Hf3Ta4N7 [C2/m] by r²SCAN+SOC -> calculated band gap 0.00 eV
monoclinic Zr4PdSi4 [C2/m] by PBEsol -> calculated band gap 0.00 eV
In5Al3N4Sb4 [R3m] by HSE06 -> calculated band gap 0.00 eV
monoclinic Nb10W [C2/m] by HSE06 -> calculated band gap 0.00 eV
cubic RbVN2 [Fd-3m] by LDA -> calculated band gap 0.57 eV
USbTe [I4/mmm] by HSE06 -> calculated band gap 0.00 eV [experiment: USbTe (P4/nmm): band gap = 0 eV (a metal, no gap)]
rhombohedral PbBi2HfO6 [R3] by r²SCAN -> calculated band gap 2.56 eV
CoPt2Ni5 [Cmmm] by PBEsol+DMFT -> calculated band gap 0.00 eV
orthorhombic SeOH2 [Pca2_1], pressure: 4.5 GPa by MS2 -> calculated band gap 2.44 eV
monoclinic LiZr3O6 [Cm] by SCAN -> calculated band gap 0.00 eV
Mg4ZrAg5 [P4/mmm], -1% biaxial strain in the (110) plane by r²SCAN -> calculated band gap 0.00 eV
tetragonal MnFeNi4Ga2 [P4/mmm], +1% uniaxial deformation along [001] by PBEsol+DMFT -> calculated band gap 0.00 eV
monoclinic C2H4N2S2 [P2_1/c] by HSE06+D3 -> calculated band gap 3.25 eV
GeSe2 [P41212] by GW (G0W0 from HSE06) -> calculated band gap 2.52 eV [experiment: GeSe2 (amorphous): optical gap = 2.2 eV (optical absorption)]
trigonal Ge4SiC [P3m1], pressure: 10 GPa by HSE06 -> calculated band gap 0.00 eV
Sn2SeTe, sheet by HSE12 -> calculated band gap 0.79 eV